[r2SCAN+D4] (PBrCl₂)(PCl₅) (P1, #1): average volume per atom = 30.7 Å³ per atom
[r2SCAN+rVV10] TlCuMn₂Te₃ (Amm2, #38): average volume per atom = 27.0 Å³ per atom
[r2SCAN+D3] Mg₂SI₂ (P3m1, #156): average volume per atom = 29.3 Å³ per atom
[rev-vdW-DF2] LiBa₂Pt₃ (R3̄m, #166): average volume per atom = 21.2 Å³ per atom
[r2SCAN meta-GGA] Ca₂ZnGe (Fm3̄m, #225): average volume per atom = 23.8 Å³ per atom
[DFT (PBE)] YBiSe₃ (P2₁/m, #11): average volume per atom = 31.3 Å³ per atom
[HSE06 hybrid DFT] KLiSO₄ (R3, #146): average volume per atom = 14.9 Å³ per atom [lab value: KLiSO4 (P63): volume = 14.12 Å³/atom (diffraction)]
[r2SCAN+rVV10] RbInO2 (R-3m): average volume per atom = 15.3 Å³ per atom